DFT results

compound & space group & method & calculated energy gap [eV] & measured \\
\hline
monoclinic Cu2GeS3 & Cc & evGW0@r²SCAN & 0.57 & band gap = 1.59 eV (exciton photoluminescence) \\